Calculated properties

| Compound | Space group | System | Theory | Remark | Result | expt. |
|---|---|---|---|---|---|---|
| Au₅Pd₃Sn₈ | No. 164 | -0.75% biaxial strain in the (0001) plane | DFT-r2SCAN | - | lattice constant a 4.187 Å; lattice constant c 22.75 Å; density 10.84 g/cm³; mean distance to the nearest neighbour 2.782 Å; shortest distance from Au to its first shell of neighbours 2.809 Å; longest distance from Au to its first shell of neighbours 2.927 Å | - |
| Na2CuClBr2 | P3m1 | - | DFT-PBE | - | lattice constant a 4.062 Å; lattice constant c 9.835 Å; density 3.601 g/cm³; mean distance to the nearest neighbour 2.783 Å | - |
| Cd₂Te₃Zn | No. 119 | -2% uniaxial strain along [001] | DFT-PBEsol | - | lattice constant a 4.517 Å; lattice constant c 18.77 Å; density 5.839 g/cm³; mean distance to the nearest neighbour 2.725 Å; shortest distance from Cd to its first shell of neighbours 2.792 Å; longest distance from Cd to its first shell of neighbours 2.797 Å | - |
| Ge₂N₄Si | No. 6 | +2% uniaxial strain along [010] | DFT (LDA) | - | lattice constant a 7.814 Å; lattice constant b 3.065 Å; lattice constant c 7.823 Å; density 4.684 g/cm³; mean distance to the nearest neighbour 1.779 Å; shortest distance from Si to its first shell of neighbours 1.728 Å | - |
| C₂TaTi | No. 160 | - | DFT-PBE | - | lattice constant a 3.386 Å; lattice constant c 16.54 Å; density 7.668 g/cm³; mean distance to the nearest neighbour 2.063 Å; shortest distance from Ti to its first shell of neighbours 2.059 Å; longest distance from Ti to its first shell of neighbours 2.089 Å | - |
| ClNa₂O₈P | No. 143 | - | DFT-PBEsol | - | lattice constant a 5.949 Å; lattice constant c 10.12 Å; density 1.286 g/cm³; mean distance to the nearest neighbour 1.612 Å | - |
| MgO₂Zn | No. 156 | - | DFT-PBE | - | lattice constant a 3.300 Å; lattice constant c 5.208 Å; density 4.114 g/cm³; mean distance to the nearest neighbour 1.996 Å; shortest distance from O to its first shell of neighbours 1.985 Å; longest distance from O to its first shell of neighbours 2.010 Å | - |
| HfNbO₆Pb₂ | No. 123 | at 9 GPa | DFT-PBE | - | lattice constant a 4.052 Å; lattice constant c 8.120 Å; density 9.737 g/cm³; mean distance to the nearest neighbour 2.184 Å; mean distance from the Hf site to its 6 nearest neighbours 2.037 Å | - |
| hcp Hf | P63/mmc | +1% uniaxial strain along [11-20] | DFT-r2SCAN | - | lattice constant a 3.193 Å; lattice constant c 5.022 Å; density 13.28 g/cm³; mean distance to the nearest neighbour 3.117 Å; shortest distance from Hf to its first shell of neighbours 3.117 Å; longest distance from Hf to its first shell of neighbours 3.225 Å | unstrained Hf (hcp, P63/mmc): density 13.2 g/cm³; unstrained Hf (α, hcp, P63/mmc): a = 3.195, c = 5.051 Å |
| CoF₃K | No. 123 | at 1.5 GPa | DFT-r2SCAN | doubtful: the run may have ended in a false, metastable or unconverged electronic or spin state | lattice constant a 3.998 Å; lattice constant c 4.038 Å | - |
| GdPtHgCd | F-43m | +0.8% uniaxial strain along [111] | DFT-PBE | - | lattice constant a 7.046 Å; density 12.64 g/cm³; mean distance to the nearest neighbour 3.040 Å; shortest distance from Pt to its first shell of neighbours 3.034 Å; longest distance from Pt to its first shell of neighbours 3.100 Å; mean transverse strain -0.313 % | - |
| GaIn₃Se₄ | No. 156 | -1.5% uniaxial strain along [1-100] | PBE+D3(BJ) | - | lattice constant a 3.922 Å; lattice constant c 16.65 Å; density 5.413 g/cm³; mean distance to the nearest neighbour 2.607 Å; shortest distance from In to its first shell of neighbours 2.625 Å; longest distance from In to its first shell of neighbours 2.789 Å | - |
| CZr | No. 186 | -3% biaxial strain in the (0001) plane | DFT-PBEsol | - | lattice constant a 3.541 Å; lattice constant c 46.23 Å; density 5.465 g/cm³; mean distance to the nearest neighbour 2.162 Å; shortest distance from C to its first shell of neighbours 2.148 Å; longest distance from C to its first shell of neighbours 2.202 Å | unstrained CZr (Fm-3m): density 6.51 g/cm³ |
| GeO₈SiSn₂ | No. 47 | -1% biaxial strain in the (001) plane | DFT-PBEsol | - | lattice constant a 2.978 Å; lattice constant b 6.351 Å; lattice constant c 6.560 Å; density 6.237 g/cm³; mean distance to the nearest neighbour 1.895 Å; shortest distance from Si to its first shell of neighbours 1.784 Å | - |
| Mg3Zn5O8 | Pm | -1% uniaxial strain along [001] | DFT (LDA) | - | lattice constant a 7.582 Å; lattice constant b 3.235 Å; lattice constant c 7.479 Å; density 4.794 g/cm³; mean distance to the nearest neighbour 1.947 Å; shortest distance from O to its first shell of neighbours 1.938 Å | - |
| NbO2 | - | sheet | DFT-PBEsol | - | lattice constant a 2.946 Å; mean distance to the nearest neighbour 2.064 Å; height between the outermost atoms 2.339 Å; shortest distance from O to its first shell of neighbours 2.064 Å; longest distance from O to its first shell of neighbours 2.064 Å | - |
| Ba₂O₆TiZr | No. 123 | +2% uniaxial strain along [110] | DFT-PBE | - | lattice constant a 4.186 Å; lattice constant c 8.197 Å; density 5.896 g/cm³; mean distance to the nearest neighbour 2.206 Å; shortest distance from Ba to its first shell of neighbours 2.869 Å; longest distance from Ba to its first shell of neighbours 2.995 Å | - |
| N₂TaV | No. 174 | at 3 GPa | DFT-PBE | - | lattice constant a 5.067 Å; lattice constant c 5.624 Å; density 10.36 g/cm³; mean distance to the nearest neighbour 2.012 Å; shortest distance from V to its first shell of neighbours 1.925 Å; longest distance from V to its first shell of neighbours 2.082 Å | - |
| In2Si2O7 | C2/m | +0.75% biaxial strain in the (100) plane | DFT-PBE | - | lattice constant a 6.684 Å; lattice constant b 8.819 Å; lattice constant c 4.801 Å; density 4.795 g/cm³; mean distance to the nearest neighbour 1.737 Å; shortest distance from In to its first shell of neighbours 2.154 Å | In2Si2O7 (C2/m): a = 6.626, b = 8.604, c = 4.707 Å (single crystal, 300 K, single-crystal X-ray diffraction, on the paper's own axes); unstrained In2Si2O7 (C2/m): density 5112 kg/m³ |
| PtRh2Ni3Al6 | Pmm2 | +3% biaxial strain in the (100) plane | DFT-PBEsol | - | lattice constant a 2.805 Å; lattice constant b 6.015 Å; lattice constant c 9.313 Å; density 7.810 g/cm³; mean distance to the nearest neighbour 2.554 Å; shortest distance from Rh to its first shell of neighbours 2.569 Å | - |
| HfO₈Ti₃ | No. 71 | - | DFT-PBE | - | lattice constant a 6.633 Å; lattice constant b 6.676 Å; lattice constant c 12.15 Å; density 5.556 g/cm³; mean distance to the nearest neighbour 1.970 Å; shortest distance from Hf to its first shell of neighbours 2.072 Å | - |
| AsCoPdSb | No. 25 | -1.2% biaxial strain in the (001) plane | DFT-r2SCAN | - | lattice constant a 3.726 Å; lattice constant b 5.301 Å; lattice constant c 6.817 Å; density 8.929 g/cm³; mean distance to the nearest neighbour 2.482 Å; shortest distance from Pd to its first shell of neighbours 2.599 Å | - |
| BiN₃Sc₂ | No. 71 | - | DFT-PBE | - | lattice constant a 3.306 Å; lattice constant b 4.805 Å; lattice constant c 10.13 Å; density 7.032 g/cm³; mean distance to the nearest neighbour 2.257 Å | - |
| MoReSe₃Te | No. 156 | at 1.5 GPa | rev-vdW-DF2 | - | lattice constant a 3.378 Å; lattice constant c 12.75 Å; density 8.523 g/cm³; mean distance to the nearest neighbour 2.562 Å; shortest distance from Se to its first shell of neighbours 2.524 Å; longest distance from Se to its first shell of neighbours 2.542 Å | - |